With TM, we obtain for Ba3SrTa2O9 in P-3m1 (+2.4% biaxial strain in the (10-10) plane) a mean atomic volume of 16 Å^3/atom. As measured, unstrained Ba3SrTa2O9 (P63/mmc) has a volume of 16.34 Å³/atom (diffraction).
Calculations on LiSrSb in P4/nmm with PBEsol on HSE06 bands with spin–orbit coupling yield a directionally averaged electron mobility at 300 K of 77.34 cm²/(V s), a basal-plane electron mobility at 300 K of 115.3 cm²/(V s), a μe,∥c (300 K) of 1.394 cm²/(V s), an isotropically averaged hole mobility (T = 300 K) of 96.71 cm²/(V s), a μh,ab (300 K) of 138.5 cm²/(V s) and a hole mobility along the c axis at 300 K of 13.16 cm²/(V s).
Calculations on La3O4Br in P4/mmm with PET-MAD-S 1.6 (machine-learned potential) (remark: without LO-TO splitting) yield a highest Γ-point phonon frequency of 499 cm-1.
Calculations on antiperovskite Ca3NBi in Pm-3m (at 1 GPa) with B3LYP yield a calculated band gap of 1.6 eV.
With DFT (PBEsol), we obtain for B4PAsSb2 in Pmm2 a mean atomic volume of 15 Å^3/atom.
Calculations on Ca3MoO6 in R-3 with HSE12s (remark: without LO-TO splitting) yield a highest Γ-point phonon frequency of 827 cm-1.
Calculations on In2BP3 in I-4m2 ((001) in-plane biaxial strain of -3.6%, no out-of-plane cell relaxation) with AM05 yield a calculated band gap of 0.0 eV.
With PET-OMat-S (machine-learned potential), we obtain for NbReB2 in Amm2 a mean atomic volume of 11 Å^3/atom.
Calculations on Al2Zn2Se5 in P-3m1 with SCAN (remark: doubtful: it includes the strain energy of another functional's geometry) yield a ΔHf of -0.8 eV/atom.
Calculations on AlInO3 in R3m (at 3 GPa) with MS2 yield a calculated Eg (direct) of 2.879 eV.
With PET-OMat-S+D3(BJ) (machine-learned potential), we obtain for PtSe2Br6 in P-1 a mean atomic volume of 30 Å^3/atom.
With DFT (PBEsol), we obtain for CdHe2HfF6 in Fm-3m a calculated Eg (direct) of 6.492 eV.
Calculations on GaOsNbCa in F-43m with PET-MAD-S 1.6+D3(BJ) (machine-learned potential) yield a mean atomic volume of 17 Å^3/atom.
Calculations on HfRhPt in Imm2 (on the lattice of TaRhPt) with DFT (PBEsol) yield a λ of 0.420 and a mean free path of electrons at 300 K of 5.735 nm.
With rVV10, we obtain for ordered AgBr1.5Cl0.5 in Pm a DOS within ~0.2 eV of EF of 0.692 states/eV per atom, a Voigt–Reuss–Hill shear modulus of 8.03 GPa, a modulus of elasticity (Hill average) of 21.75 GPa and a ν_VRH of 0.354.
Calculations on W4Ru3 in R3m (on the lattice of W4Mo3) with DFT (PBEsol) yield a DOS within ~0.2 eV of EF of 0.927 states/eV per atom.
With HISS, we obtain for Al5InAs3Sb3 in P3m1 a calculated band gap of 1.4 eV.
Calculations on BaLa2ZnSe5 in I4/mcm with r2SCAN meta-GGA yield a low-frequency dielectric constant of 22.
Calculations on Pt3ZrSi2 in P6/mmm (in the ZrCo3Si2 lattice) with DFT (PBEsol) yield a DOS within ~0.2 eV of EF of 0.389 states/eV per atom.
With r2SCAN0, we obtain for AlGa3In2NP5 in Cm a mixing enthalpy with respect to Cm In5AlNP5 and Cm Ga5AlNP5 of -12.37 meV per atom.
With SOGGA, we obtain for AgGeP in R3m a ΔHf of 0.1 eV/atom.
Calculations on Al2InBP4 in R3m (in the InAl2BAs4 lattice) with BLYP yield a calculated Eg (direct) of 0.157 eV.
Calculations on FePd3 in I4/mmm with DFT (PBEsol) yield a DOS within ~0.2 eV of EF of 0.733 states/eV per atom, an avg. Fermi velocity vF of 3.057 10⁵ m/s, a DOS spin polarization near EF of -41.18 %, a Voigt–Reuss–Hill shear modulus of 73.25 GPa, a modulus of elasticity (Hill average) of 195.8 GPa and an elastic stiffness constant C11 of 247.5 GPa.
Calculations on orthorhombic ZnSiN2 in Pna21 (+3.6% shear strain between [001] and [100]) with DFT (PBEsol) yield a low-frequency dielectric constant of 10.
Calculations on Ge2Bi2S2Te3 in R3m with rVV10 (remark: doubtful: two programs disagree under rVV10) yield a harmonic average of the effective mass of holes over crystal directions of 1.399 m0.
With rSCAN, we obtain for ordered Sn0.5Ge0.5O2 in Cmmm a mean atomic volume of 11 Å^3/atom.
Calculations on NbTiHfGe in P4mm with MACE-MPA-0 (machine-learned potential) (remark: without LO-TO splitting) yield a highest Γ-point phonon frequency of 235 cm-1.
With PET-MAD-S 1.6 (machine-learned potential), we obtain for CaLuS2 in P4/mmm (remark: without LO-TO splitting) a highest Γ-point phonon frequency of 311 cm-1.
With HSE06 hybrid DFT, we obtain for MoYO3 in Pnma (remark: not the ground state) a lattice parameter a of 5.770 Å, a lattice parameter b of 7.838 Å, a lattice parameter c of 5.394 Å, a density of 6.340 g cm⁻³, a mean nearest-neighbour distance of 2.128 Å and a minimum first-shell distance around Y of 2.226 Å.
Calculations on AuAgBa2O4 in C2/m (+2.25% shear, axes [100] and [001]) with PET-OMAD-S (machine-learned potential) (remark: without LO-TO splitting) yield a highest Γ-point phonon frequency of 551 cm-1.
With HSE06 hybrid DFT, we obtain for ordered In0.625Al0.375Sb in Cm a ΔHf of -0.2 eV/atom.
With r2SCAN meta-GGA, we obtain for RbI in F-43m a mean atomic volume of 71 Å^3/atom. In the lab, RbI (Fm-3m) shows a volume of 49.47 Å³/atom (diffraction).